DFT results

Formula & Symmetry & Case & Method & Remark & Result & expt. \\
\hline
YInTeSe & R3m & temperature: 300 & Boltzmann equation in r2SCAN+rVV10 & - & mean lattice thermal conductivity at 300 K by the Boltzmann equation in r2SCAN 1.12 W/(m K); lattice thermal conductivity in its worst direction at 300 K by the Boltzmann equation in r2SCAN 0.80 W/(m K); ratio of the best direction's lattice thermal conductivity to the worst's at 300 K by the Boltzmann equation in r2SCAN 1.60; mean width of the phonons, as a share of their frequency, at 300 K by the Boltzmann equation in r2SCAN 3.70 %; share of the lattice thermal conductivity that is tunnelling between modes at 300 K by the Boltzmann equation in r2SCAN 7.77 % & - \\
PbBi2Si3O9(TeO3) & P213 & temperature: 300 & Boltzmann equation in r2SCAN & - & mean lattice thermal conductivity at 300 K by the Boltzmann equation in r2SCAN 1.80 W/(m K); lattice thermal conductivity in its worst direction at 300 K by the Boltzmann equation in r2SCAN 1.80 W/(m K); ratio of the best direction's lattice thermal conductivity to the worst's at 300 K by the Boltzmann equation in r2SCAN 1.00; mean width of the phonons, as a share of their frequency, in r2SCAN at 300 K 2.8 %; share of the lattice thermal conductivity that is tunnelling between modes at 300 K by the Boltzmann equation in r2SCAN 25.18 % & - \\
BiCo2Ta2KSb2 & P3m1, #156 & temperature: 300 & Boltzmann equation in r2SCAN & - & mean lattice thermal conductivity at 300 K by the Boltzmann equation in r2SCAN 4.37 W/(m K); lattice thermal conductivity in r2SCAN at 300 K in the worst direction 1.35 W/(m K); ratio of the lattice thermal conductivity in r2SCAN at 300 K in the best direction to that in the worst 4.3; mean width of the phonons, as a share of their frequency, in r2SCAN at 300 K 0.8 %; share of the lattice thermal conductivity that is tunnelling between modes at 300 K by the Boltzmann equation in r2SCAN 2.00 % & - \\
molybdenum trioxide-II & - & temperature: 300 & Boltzmann equation in r2SCAN+D4 & - & mean lattice thermal conductivity at 300 K by the Boltzmann equation in r2SCAN 8.12 W/(m K); lattice thermal conductivity in r2SCAN with dispersion forces at 300 K in the worst direction 2.48 W/(m K); ratio of the best direction's lattice thermal conductivity to the worst's at 300 K by the Boltzmann equation in r2SCAN 5.02; mean width of the phonons, as a share of their frequency, in r2SCAN with dispersion forces at 300 K 2.1 %; share of the lattice thermal conductivity that is tunnelling between modes at 300 K by the Boltzmann equation in r2SCAN 3.05 % & - \\
ReWNbS6 & P1, #1 & temperature: 300 & Boltzmann equation in r2SCAN+rVV10 & relaxed again to a volume 8% larger than its try's & mean lattice thermal conductivity at 300 K by the Boltzmann equation in r2SCAN 54.24 W/(m K); mean width of the phonons, as a share of their frequency, in r2SCAN with dispersion forces at 300 K 0.2 %; share of the lattice thermal conductivity that is tunnelling between modes at 300 K by the Boltzmann equation in r2SCAN 0.14 % & - \\
Sn2CuIr2ZrHfLi & R3m, #160 & temperature: 300 & Boltzmann equation in r2SCAN+rVV10 & - & mean lattice thermal conductivity at 300 K by the Boltzmann equation in r2SCAN 1.11 W/(m K); lattice thermal conductivity in its worst direction at 300 K by the Boltzmann equation in r2SCAN 1.10 W/(m K); ratio of the best direction's lattice thermal conductivity to the worst's at 300 K by the Boltzmann equation in r2SCAN 1.03; mean width of the phonons, as a share of their frequency, at 300 K by the Boltzmann equation in r2SCAN 6.51 %; share of the lattice thermal conductivity that is tunnelling between modes at 300 K by the Boltzmann equation in r2SCAN 25.59 % & - \\
ZnCd3Se4 & P-43m, #215 & temperature: 300 & Boltzmann equation in r2SCAN & - & mean lattice thermal conductivity at 300 K by the Boltzmann equation in r2SCAN 5.58 W/(m K); lattice thermal conductivity in its worst direction at 300 K by the Boltzmann equation in r2SCAN 5.58 W/(m K); ratio of the best direction's lattice thermal conductivity to the worst's at 300 K by the Boltzmann equation in r2SCAN 1.00; mean width of the phonons, as a share of their frequency, in r2SCAN at 300 K 2.4 %; share of the lattice thermal conductivity that is tunnelling between modes at 300 K by the Boltzmann equation in r2SCAN 2.91 % & - \\
VBe4S5 & P3m1, #156 & temperature: 300, grain: 20 & Boltzmann equation in r2SCAN+rVV10 & without scattering by spins & mean lattice thermal conductivity at 300 K by the Boltzmann equation in r2SCAN 18.69 W/(m K); lattice thermal conductivity in its worst direction at 300 K by the Boltzmann equation in r2SCAN 6.22 W/(m K); ratio of the best direction's lattice thermal conductivity to the worst's at 300 K by the Boltzmann equation in r2SCAN 4.01; mean lattice thermal conductivity in r2SCAN with dispersion forces at 300 K in grains of 20 nm 7.3 W/(m K) & - \\
tungsten sulfoselenide & P-6m2, #187 & temperature: 300 & Boltzmann equation in r2SCAN+rVV10 & - & mean lattice thermal conductivity at 300 K by the Boltzmann equation in r2SCAN 76.98 W/(m K); mean width of the phonons, as a share of their frequency, in r2SCAN with dispersion forces at 300 K 0.2 %; share of the lattice thermal conductivity that is tunnelling between modes at 300 K by the Boltzmann equation in r2SCAN 0.00 % & - \\
KYMg4Se4S2 & P-3m1 & temperature: 300 & Boltzmann equation in r2SCAN & - & mean lattice thermal conductivity at 300 K by the Boltzmann equation in r2SCAN 7.44 W/(m K); lattice thermal conductivity in r2SCAN at 300 K in the worst direction 2.31 W/(m K); ratio of the lattice thermal conductivity in r2SCAN at 300 K in the best direction to that in the worst 4.3; mean width of the phonons, as a share of their frequency, in r2SCAN at 300 K 0.9 %; share of the lattice thermal conductivity that is tunnelling between modes at 300 K by the Boltzmann equation in r2SCAN 2.00 % & - \\
Pb4Sn2VSbO13 & P21 & temperature: 300 & Boltzmann equation in r2SCAN & - & mean lattice thermal conductivity at 300 K by the Boltzmann equation in r2SCAN 1.15 W/(m K); lattice thermal conductivity in its worst direction at 300 K by the Boltzmann equation in r2SCAN 0.94 W/(m K); ratio of the best direction's lattice thermal conductivity to the worst's at 300 K by the Boltzmann equation in r2SCAN 1.44; mean width of the phonons, as a share of their frequency, at 300 K by the Boltzmann equation in r2SCAN 4.16 %; share of the lattice thermal conductivity that is tunnelling between modes at 300 K by the Boltzmann equation in r2SCAN 47.37 % & - \\
cinnabar-type mercury selenide & P3221, #154 & temperature: 300 & Boltzmann equation in r2SCAN+rVV10 & - & mean lattice thermal conductivity at 300 K by the Boltzmann equation in r2SCAN 0.67 W/(m K); lattice thermal conductivity in its worst direction at 300 K by the Boltzmann equation in r2SCAN 0.59 W/(m K); ratio of the best direction's lattice thermal conductivity to the worst's at 300 K by the Boltzmann equation in r2SCAN 1.40; mean width of the phonons, as a share of their frequency, at 300 K by the Boltzmann equation in r2SCAN 4.13 %; share of the lattice thermal conductivity that is tunnelling between modes at 300 K by the Boltzmann equation in r2SCAN 14.08 % & HgSe (F-43m): thermal conductivity 1 W/(m K) (300 K) \\
Cs2CdSiSe4 & C2/c & temperature: 300 & Boltzmann equation in r2SCAN+rVV10 & - & mean lattice thermal conductivity at 300 K by the Boltzmann equation in r2SCAN 0.33 W/(m K); lattice thermal conductivity in its worst direction at 300 K by the Boltzmann equation in r2SCAN 0.26 W/(m K); ratio of the best direction's lattice thermal conductivity to the worst's at 300 K by the Boltzmann equation in r2SCAN 1.44; mean width of the phonons, as a share of their frequency, in r2SCAN with dispersion forces at 300 K 4.3 %; share of the lattice thermal conductivity that is tunnelling between modes in r2SCAN with dispersion forces at 300 K 38 % & - \\
PtCs2Se16 & P-4b2, #117 & temperature: 300 & Boltzmann equation in r2SCAN+rVV10 & - & mean lattice thermal conductivity at 300 K by the Boltzmann equation in r2SCAN 0.30 W/(m K); lattice thermal conductivity in its worst direction at 300 K by the Boltzmann equation in r2SCAN 0.23 W/(m K); ratio of the best direction's lattice thermal conductivity to the worst's at 300 K by the Boltzmann equation in r2SCAN 1.43; mean width of the phonons, as a share of their frequency, in r2SCAN with dispersion forces at 300 K 5.5 %; share of the lattice thermal conductivity that is tunnelling between modes in r2SCAN with dispersion forces at 300 K 51 % & - \\
MgBe3O4 & P-43m & temperature: 300, grain: 20 & Boltzmann equation in r2SCAN & - & mean lattice thermal conductivity at 300 K by the Boltzmann equation in r2SCAN 48.37 W/(m K); lattice thermal conductivity in its worst direction at 300 K by the Boltzmann equation in r2SCAN 48.37 W/(m K); ratio of the best direction's lattice thermal conductivity to the worst's at 300 K by the Boltzmann equation in r2SCAN 1.00; mean width of the phonons, as a share of their frequency, at 300 K by the Boltzmann equation in r2SCAN 0.69 %; share of the lattice thermal conductivity that is tunnelling between modes at 300 K by the Boltzmann equation in r2SCAN 1.05 %; mean lattice thermal conductivity in r2SCAN at 300 K in grains of 20 nm 15.2 W/(m K) & - \\
Be9Hg2Te9 & P3m1, #156 & temperature: 300 & Boltzmann equation in r2SCAN & - & mean lattice thermal conductivity at 300 K by the Boltzmann equation in r2SCAN 12.73 W/(m K); mean width of the phonons, as a share of their frequency, in r2SCAN at 300 K 0.5 %; share of the lattice thermal conductivity that is tunnelling between modes at 300 K by the Boltzmann equation in r2SCAN 1.27 % & - \\
Si3(BO3)4 & I-43d & temperature: 300 & Boltzmann equation in r2SCAN & - & mean lattice thermal conductivity at 300 K by the Boltzmann equation in r2SCAN 1.21 W/(m K); lattice thermal conductivity in r2SCAN at 300 K in the worst direction 1.20 W/(m K); ratio of the best direction's lattice thermal conductivity to the worst's at 300 K by the Boltzmann equation in r2SCAN 1.00; mean width of the phonons, as a share of their frequency, at 300 K by the Boltzmann equation in r2SCAN 6.10 %; share of the lattice thermal conductivity that is tunnelling between modes at 300 K by the Boltzmann equation in r2SCAN 49.90 % & - \\
Y2S3 & P-4m2 & temperature: 300 & Boltzmann equation in r2SCAN & - & mean lattice thermal conductivity at 300 K by the Boltzmann equation in r2SCAN 7.43 W/(m K); lattice thermal conductivity in r2SCAN at 300 K in the worst direction 5.88 W/(m K); ratio of the lattice thermal conductivity in r2SCAN at 300 K in the best direction to that in the worst 1.4; mean width of the phonons, as a share of their frequency, in r2SCAN at 300 K 1.2 %; share of the lattice thermal conductivity that is tunnelling between modes at 300 K by the Boltzmann equation in r2SCAN 1.51 % & - \\
CuAu2TaTe4 & P-42m & temperature: 300 & Boltzmann equation in r2SCAN & - & mean lattice thermal conductivity at 300 K by the Boltzmann equation in r2SCAN 2.22 W/(m K); lattice thermal conductivity in its worst direction at 300 K by the Boltzmann equation in r2SCAN 2.16 W/(m K); ratio of the best direction's lattice thermal conductivity to the worst's at 300 K by the Boltzmann equation in r2SCAN 1.08; mean width of the phonons, as a share of their frequency, at 300 K by the Boltzmann equation in r2SCAN 2.79 %; share of the lattice thermal conductivity that is tunnelling between modes at 300 K by the Boltzmann equation in r2SCAN 1.59 % & - \\
layered alpha-lithium aluminate & - & temperature: 300, grain: 20 & Boltzmann equation in r2SCAN+rVV10 & - & mean lattice thermal conductivity at 300 K by the Boltzmann equation in r2SCAN 25.88 W/(m K); lattice thermal conductivity in its worst direction at 300 K by the Boltzmann equation in r2SCAN 11.46 W/(m K); ratio of the best direction's lattice thermal conductivity to the worst's at 300 K by the Boltzmann equation in r2SCAN 2.89; mean width of the phonons, as a share of their frequency, at 300 K by the Boltzmann equation in r2SCAN 1.27 %; share of the lattice thermal conductivity that is tunnelling between modes at 300 K by the Boltzmann equation in r2SCAN 1.46 %; mean lattice thermal conductivity in r2SCAN with dispersion forces at 300 K in grains of 20 nm 13.3 W/(m K) & LiAlO2 (P41212): thermal conductivity 13.5 W/(m K) (300 K, experimental value quoted from Ortiz et al.) \\
Pt2SeS & P-4m2 & temperature: 300 & Boltzmann equation in r2SCAN & - & mean lattice thermal conductivity at 300 K by the Boltzmann equation in r2SCAN 48.20 W/(m K); lattice thermal conductivity in its worst direction at 300 K by the Boltzmann equation in r2SCAN 43.71 W/(m K); ratio of the best direction's lattice thermal conductivity to the worst's at 300 K by the Boltzmann equation in r2SCAN 1.15; mean width of the phonons, as a share of their frequency, in r2SCAN at 300 K 0.3 %; share of the lattice thermal conductivity that is tunnelling between modes at 300 K by the Boltzmann equation in r2SCAN 0.05 % & - \\
PtSbAs & P213, #198 & temperature: 300 & Boltzmann equation in r2SCAN & - & mean lattice thermal conductivity at 300 K by the Boltzmann equation in r2SCAN 18.06 W/(m K); lattice thermal conductivity in its worst direction at 300 K by the Boltzmann equation in r2SCAN 18.06 W/(m K); ratio of the best direction's lattice thermal conductivity to the worst's at 300 K by the Boltzmann equation in r2SCAN 1.00; mean width of the phonons, as a share of their frequency, at 300 K by the Boltzmann equation in r2SCAN 0.29 %; share of the lattice thermal conductivity that is tunnelling between modes at 300 K by the Boltzmann equation in r2SCAN 0.29 % & - \\
Li5SrMgBi3 & R3m & temperature: 300 & Boltzmann equation in r2SCAN+rVV10 & relaxed again to a volume 9% larger than its try's & mean lattice thermal conductivity at 300 K by the Boltzmann equation in r2SCAN 1.62 W/(m K); lattice thermal conductivity in its worst direction at 300 K by the Boltzmann equation in r2SCAN 1.25 W/(m K); ratio of the best direction's lattice thermal conductivity to the worst's at 300 K by the Boltzmann equation in r2SCAN 1.45; mean width of the phonons, as a share of their frequency, at 300 K by the Boltzmann equation in r2SCAN 5.23 %; share of the lattice thermal conductivity that is tunnelling between modes at 300 K by the Boltzmann equation in r2SCAN 12.44 % & - \\
LaSc3Te6 & C2/m & temperature: 300 & Boltzmann equation in r2SCAN & - & mean lattice thermal conductivity at 300 K by the Boltzmann equation in r2SCAN 2.70 W/(m K); lattice thermal conductivity in its worst direction at 300 K by the Boltzmann equation in r2SCAN 2.04 W/(m K); ratio of the best direction's lattice thermal conductivity to the worst's at 300 K by the Boltzmann equation in r2SCAN 1.62; mean width of the phonons, as a share of their frequency, at 300 K by the Boltzmann equation in r2SCAN 1.80 %; share of the lattice thermal conductivity that is tunnelling between modes at 300 K by the Boltzmann equation in r2SCAN 5.00 % & - \\